Calculations on tetragonal Ag8Al15Cu8S32Tc [#81] with r2SCAN meta-GGA yield a volume per atom of 19.7 A^3/atom.
With DFT (PBEsol), we obtain for monoclinic BaSc6Te8 [#10] a volume per atom of 29.4 A^3/atom.
Calculations on cubic FeSc [#221] with r2SCAN meta-GGA yield a volume per atom of 17.0 A^3/atom.
Calculations on hexagonal Ba2Na2O3 [#194] with r2SCAN+rVV10 yield a volume per atom of 17.8 A^3/atom.
With r2SCAN meta-GGA, we obtain for monoclinic C3Hf2Ta2 [#12] a volume per atom of 13.3 A^3/atom.
With r2SCAN meta-GGA, we obtain for tetragonal Pt5SnY10 [#125] a volume per atom of 25.0 A^3/atom.
With r2SCAN+U, we obtain for triclinic As7Ba8Cu3NaO32S [#1] a volume per atom of 17.4 A^3/atom.
In the lab, AlBO3 (R-3c) shows a volume of 7.91 Å³/atom (diffraction). With r2SCANh, we obtain for calcite-type aluminium orthoborate a volume per atom of 7.8 A^3/atom.
Calculations on monoclinic H4MnO6P2 [#15] with r2SCAN+U+rVV10 yield a volume per atom of 10.4 A^3/atom.
When PbSe (Fm-3m) is measured, the volume is 28.67 Å³/atom (298 K, diffraction). Calculations on orthorhombic PbSe (lead(II) selenide) [#63] with optB86b-vdW yield a volume per atom of 28.6 A^3/atom.
With r2SCAN+D4, we obtain for orthorhombic ThTe3 (thorium tritelluride) [#63] a volume per atom of 32.1 A^3/atom.
Calculations on orthorhombic As2Na2Ta [#72] with DFT (PBEsol) yield a volume per atom of 25.3 A^3/atom.
As measured, C (Fd-3m) has a volume of 5.67 Å³/atom (293 K, diffraction). Calculations on diamond (carbon) with r2SCAN+rVV10 yield a volume per atom of 5.6 A^3/atom.
With r2SCAN+rVV10, we obtain for orthorhombic Al4Cd2S7 [#35] a volume per atom of 22.3 A^3/atom.
With r2SCANh, we obtain for triclinic B15Cu16PS16Se16 [#1] a volume per atom of 15.7 A^3/atom.
Calculations on hexagonal SrFeO3 (strontium ferrate(IV)) [#194] with r2SCAN+U yield a volume per atom of 11.8 A^3/atom.